Calculations on GaBNAs (P-6m2) with PBE+D3(BJ) yield a bulk modulus of 74 GPa.

Measurements on FeS2 (Pa-3) find a bulk modulus of 147.4 GPa (pyrite). Calculations on pyrite FeS2 (Pa-3) with DFT (PBEsol) yield a bulk modulus of 183 GPa.

Calculations on YGa2 (P6/mmm) (at the lattice parameters of YSi2) with DFT-LDA yield a lowest optical phonon at the zone centre (negative if imaginary) of 26.02 cm⁻¹.

Calculations on D022 titanium trialuminide with WC yield a density of states within about 0.2 eV of the Fermi level of 0.436 states/eV per atom and a mean Fermi velocity of 4.643 10⁵ m/s.

Calculations on Li2RhAl (F-43m) with DFT (PBEsol) yield a density of states within about 0.2 eV of the Fermi level of 0.328 states/eV per atom, a mean Fermi velocity of 7.862 10⁵ m/s, a shear modulus (Hill average) of 40.27 GPa, a Young's modulus (Hill average) of 104.9 GPa, an elastic constant C11 of 117.2 GPa and an elastic constant C12 of 73.83 GPa.

Calculations on rocksalt scandium bismuthide (Fm-3m) with DFT-LDA yield a volume of 25.3 Å³ per atom.

With DFT (PBEsol), we obtain for B2 PdIn a resistivity at 300 K of 12.4 μΩ cm.

Experiment gives LiZnN (F-43m) at ambient pressure a volume of 9.67 Å³/atom (diffraction). Calculations on half-Heusler lithium zinc nitride (external pressure of 5 GPa) with DFT-LDA yield a volume of 8.9 Å³ per atom.

Calculations on Ca2NCl (R-3m) with PET-OMAD-S (machine-learned potential) (remark: without LO-TO splitting) yield a top optical phonon of 425 cm⁻¹.

With PET-OMAD-S (machine-learned potential), we obtain for PbGeSeTe (R3m) a volume of 27.3 Å³ per atom.

With BLYP, we obtain for zincblende boron nitride (+2% isotropic strain within the (001) plane) a mean electron mass of 0.41 electron masses.

In experiments on unstrained Cu2O (cuprite, Pn-3m), the band gap is 2.0 eV. Calculations on Cu2O (Pn-3m) (+1.5% biaxial strain in the (001) plane) with DFT-LDA yield a calculated smallest direct gap of 0.507 eV.

With DFT (PBEsol), we obtain for AuPd2Sn (P-6m2) (remark: doubtful: it relaxed to a cell whose proportions differ from the given one's by over 8%) a bulk modulus of 133 GPa.

Calculations on TiNbC2 (P4/mmm) with DFT (PBE) yield a calculated band gap of 0.00 eV.

With DFT (PBEsol), we obtain for GaAlP2 (I-42d) a transverse speed of sound in a polycrystal of 3.890 km/s and an elastic Debye temperature of 471.9 K.

Calculations on HfTiC (R3m) with r2SCAN meta-GGA yield a resistivity at 300 K of 33.5 μΩ cm.

Calculations on Ti2CSn MAX phase (P63/mmc) (-2% uniaxial strain along [0001]) with PET-OMat-S (machine-learned potential) yield an energy relative to the unstrained cell of 5.294 meV/atom and a uniaxial stress, positive in tension of -5.464 GPa.

Calculations on CdZnS2 (P3m1) with DFT (PBEsol) yield a calculated smallest direct gap of 1.307 eV.

With r2SCAN+D4, we obtain for CsLi3F4 (Pm-3m) (remark: doubtful: it includes the strain energy of another functional's geometry) an energy of mixing from LiF and CsF in the Fm-3m structure of 672.5 meV/atom.

With WC, we obtain for PtAl5 (P4/mmm) a calculated band gap of 0.00 eV.

With optB88-vdW, we obtain for CsCl-type CaCd an energy of formation of -0.42 eV per atom.

Calculations on B2NAs (P-4m2) (-2% isotropic strain within the (001) plane) with r2SCAN+rVV10 yield an energy relative to the unstrained cell of 11.61 meV/atom and a mean in-plane stress, positive in tension of -9.879 GPa.

In the lab, OsP2 (Pnnm) shows a formation enthalpy of -31.5 kcal/mol (298 K). With PET-OMAD-S (machine-learned potential), we obtain for osmium diphosphide (OsP2) (Immm) (remark: doubtful) an energy of formation of -0.23 eV per atom.

Experimentally, MgTiO3 (R-3) has a band gap of 3.7 eV (298 K). With GW (G0W0 from PBEsol), we obtain for geikielite (magnesium metatitanate) a calculated band gap of 5.77 eV.